Computed values

1. monoclinic NbMoAs4 (space group P2/m, no. 10): mBEEF density of states within about 0.4 eV of the Fermi level 0.344 states/eV per atom
2. Mn2CoPtNi2Al2 (space group P-4m2), neutral Mn-on-Co antisite, 32-atom cell: r²SCAN density of states within about 0.4 eV of the Fermi level 0.397 states/eV per atom, spin polarisation near the Fermi level -8.80 %, net spin moment of the cell 38.82 μB, largest spin moment on one atom 3.560 μB
3. orthorhombic Ba2Bi2O7 (space group Imma, no. 74): PBEsol (remark: doubtful: the average over energy may be far from the value at the Fermi level itself, and can even change the other way) density of states within about 0.4 eV of the Fermi level 0.173 states/eV per atom
4. trigonal Ag3Al5 (space group P3m1, no. 156), Zn-on-Al substitution (ZnAl) (site 6 of 10), Zn doping level: 10%: r²SCAN density of states within about 0.4 eV of the Fermi level 0.324 states/eV per atom
5. TiRu3Al2 (space group P4/mmm), neutral Ru-on-Al antisite, 24-atom cell: optB86b-vdW density of states within about 0.4 eV of the Fermi level 0.625 states/eV per atom
6. WReS4, sheet: LDA density of states within about 0.4 eV of the Fermi level 0.494 states/eV per atom
7. Hf2Ni2BiSb (space group C2/m): r2SCAN+D3(BJ) (remark: doubtful: the average over energy may be far from the value at the Fermi level itself, and can even change the other way) density of states within about 0.4 eV of the Fermi level 0.540 states/eV per atom
8. monoclinic Hf4TiCrC4 (space group C2/m, no. 12): HISS density of states within about 0.4 eV of the Fermi level 0.363 states/eV per atom
9. IrCoNi4Al6 (space group Fmm2), Ga substituting for Al (next to 6 Al, 2 Co, 2 Ir and 4 Ni), 1 in 12: PBEsol (remark: doubtful: it relaxed to a cell whose proportions differ from the given one's by over 8%) density of states within about 0.4 eV of the Fermi level 0.492 states/eV per atom
10. tetragonal CaPdAlSi2 (space group I-4m2, no. 119): HSE06 density of states within about 0.4 eV of the Fermi level 0.174 states/eV per atom
11. rhombohedral Sc2Hf2Ir3 (space group R-3m, no. 166), Ag-on-Ir substitution (AgIr) (11-fold site), sublattice concentration 1/21: r2SCAN+D3(BJ)-ATM+SOC density of states within about 0.4 eV of the Fermi level 0.340 states/eV per atom
12. ZrSnSe4, isolated sheet: HSE12s density of states within about 0.4 eV of the Fermi level 0.085 states/eV per atom
13. Nb5Se4 (space group I4/m), Ga substituting for Nb (7-fold site), 1 in 15: LDA density of states within about 0.4 eV of the Fermi level 0.543 states/eV per atom
14. orthorhombic Rh3AuZn4 (space group Pmmm, no. 47), Ag-on-Au substitution (AgAu), sublattice concentration 1/4: HSE06 density of states within about 0.4 eV of the Fermi level 0.239 states/eV per atom
15. tetragonal La2Ir3RhGe4 (space group P-4m2, no. 115), neutral vacant Ge site (VGe) (site 1 of 3), supercell of 30 atoms: PBEsol density of states within about 0.4 eV of the Fermi level 0.585 states/eV per atom
16. Fe2N (space group P-31m): SCAN density of states within about 0.4 eV of the Fermi level 0.841 states/eV per atom, spin polarisation near the Fermi level -31.61 %, largest spin moment on one atom 2.051 μB; vs experiment: Fe2N (Pbcn): ordered moment 0.06 μB (for Fe, average moment per Fe)
17. orthorhombic Ca4Pd4AsP3 (space group Fmm2, no. 42): r²SCAN density of states within about 0.4 eV of the Fermi level 0.417 states/eV per atom, energy of mixing from CaPdAs and CaPdP in the P-6m2 structure 0.929 meV/atom
18. hexagonal Hf5Si3 (space group P63/mcm, no. 193): PBEsol density of states within about 0.4 eV of the Fermi level 0.483 states/eV per atom
19. Y5Pd4Ga (space group P4/mmm), neutral Ga vacancy, 40-atom cell: PBEsol density of states within about 0.4 eV of the Fermi level 0.654 states/eV per atom
20. tetragonal RuCo3CuAl3 (space group P4mm, no. 99), neutral vacant Al site (VAl) (next to 9 Al, 1 Co and 4 Ru), supercell of 32 atoms: HSE06 density of states within about 0.4 eV of the Fermi level 0.337 states/eV per atom, spin polarisation near the Fermi level -15.31 %, net spin moment of the cell 20.04 μB, largest spin moment on one atom 2.184 μB
21. orthorhombic In2AlSb3 (space group Pmmn, no. 59), neutral vacant In site (VIn) (site 2 of 2), supercell of 24 atoms: HSE06 density of states within about 0.4 eV of the Fermi level 0.325 states/eV per atom
22. rhombohedral Sc2Pt3Al (space group R-3m, no. 166), Hf-on-Sc substitution (HfSc), Hf doping level: 12.5%: HSE06 density of states within about 0.4 eV of the Fermi level 0.375 states/eV per atom
23. hexagonal Y2PtSi3 (space group P6/mmm, no. 191), Ge-on-Si substitution (GeSi), sublattice concentration 1/12: r2SCAN+SOC density of states within about 0.4 eV of the Fermi level 0.302 states/eV per atom
24. monoclinic Y3GeTe2 (space group C2/m, no. 12), Sc-on-Y substitution (ScY) (site 2 of 2), sublattice concentration 1/18: rev-vdW-DF2 density of states within about 0.4 eV of the Fermi level 0.341 states/eV per atom